r2SCAN + SOC predicts that electrons in Ba4Sn2O (P21/m) (remark: The undoped crystal's own electrons and holes change the coefficient by 10 μV/K or more up to 10²⁰ per cm³ at 300 K, up to 10²⁰ at 600 K and up to 10²¹ at 900 K, and the second set's often at heavier doping and lower temperature too. Those values hang on the overlap, and on giving electrons and holes the same relaxation time. r2SCAN can close a real gap. HSE06 gives these bands no gap) has a maximum PF/τ at 300 K of 8.5 ×10¹⁰ W/(m K² s), a maximum PF/τ at 600 K of 14 ×10¹⁰ W/(m K² s) and a maximum PF/τ at 900 K of 15 ×10¹⁰ W/(m K² s). HSE06 + SOC gives holes in AgCuCdGeSe4 (I-4) a maximum power factor divided by relaxation time at 300 K with a Seebeck coefficient magnitude of at least 100 μV/K of 7.6 ×10¹⁰ W/(m K² s). DFT-r2SCAN gives Tm(SO4)(OH) (P21/c) an rms displacement of Tm along the a axis at 298 K of 0.071 Å, a root mean square displacement (RMSD) of Tm along the crystallographic b axis at 298 K of 0.077 Å, an rms displacement of Tm along c at 298 K of 0.067 Å, an rms displacement of H along the a axis at 298 K of 0.160 Å, a root mean square displacement (RMSD) of H along the crystallographic b axis at 298 K of 0.133 Å and an rms displacement of H along c at 298 K of 0.165 Å. HSE06 + SOC gives positive charge carriers (holes) in Al2(PO4)(OH)3 (C2/m) a maximum PF/τ at 300 K of 12 ×10¹⁰ W/(m K² s), a maximum PF/τ at 600 K of 17 ×10¹⁰ W/(m K² s) and a maximum PF/τ at 900 K of 19 ×10¹⁰ W/(m K² s). r2SCAN+rVV10 predicts that Ge(BF4)2 (C2) has a P_sp of 31.8 μC/cm², an upper limit of the energy barrier to polarisation reversal of 38.7 meV per atom, an upper bound on the polar well depth of 38.7 meV per atom, an upper bound on the theoretical polarization switching field of 27.1 MV/cm and an energy of the nonpolar reference structure relative to the polar phase of 38.7 meV per atom. DFT-r2SCAN gives Ir4Si5 (P21/m) a vibrational Helmholtz free energy at 50 K of 47 meV per atom, a vibrational Helmholtz free energy at 100 K of 44 meV per atom, a vibrational Helmholtz free energy at 200 K of 31 meV per atom, a vibrational Helmholtz free energy at 298 K of 8 meV per atom, a vibrational Helmholtz free energy at 600 K of -100 meV per atom and a vibrational Helmholtz free energy at 1000 K of -302 meV per atom. In the lab, YVO4 (I41/amd) shows a thermal conductivity of 8.9 W/(m K) (in the basal plane, 295 K, quasi-one-dimensional flash method) and a thermal conductivity of 9.5 W/(m K) (single crystal, along c, undoped, approximate literature average). DFT-r2SCAN gives scheelite-type yttrium orthovanadate (I41/a) (at 300 kelvin) a κ_L along a of 8.0 W/(m·K), a lattice contribution to the b-axis thermal conductivity of 8.0 W/(m·K) and a κ_L along c of 6.4 W/(m·K). DFT-r2SCAN gives FeB-type YNi a mean on-site force constant Φ_ii of Y of 87 N/m and a mean on-site force constant Φ_ii of Ni of 66 N/m. HSE06 + SOC gives n-type carriers in BaMo2TeO9 (P21) (remark: The electrons are so heavy that they may hop rather than move in bands, which the calculation assumes) a maximum PF/τ at 300 K of 12 ×10¹⁰ W/(m K² s), a maximum PF/τ at 600 K of 11 ×10¹⁰ W/(m K² s) and a maximum PF/τ at 900 K of 9.4 ×10¹⁰ W/(m K² s). r2SCAN+rVV10 predicts that Rb2NaPaTe4 (P2/m) (at 300 kelvin) has a κ_L along a of 0.84 W/(m·K), a lattice contribution to the b-axis thermal conductivity of 1.4 W/(m·K) and a κ_L along c of 1.3 W/(m·K). DFT-r2SCAN gives Ag2HgGeS4 (I-42m) a silver phonon band centre of 67 cm⁻¹, a mercury phonon band centre of 52 cm⁻¹, a germanium phonon band centre of 201 cm⁻¹ and a sulfur phonon band centre of 247 cm⁻¹. HSE06 + SOC predicts that positive charge carriers (holes) in WMo2S6 (P3m1) has a Seebeck coefficient at 600 K and a carrier concentration of 1e+18 cm⁻³ of 545 uV/K, a Seebeck coefficient at 600 K and a carrier concentration of 1e+19 cm⁻³ of 348 uV/K, a Seebeck coefficient at 600 K and a carrier concentration of 1e+20 cm⁻³ of 168 uV/K and a Seebeck coefficient at 600 K and a carrier concentration of 1e+21 cm⁻³ of 52 uV/K.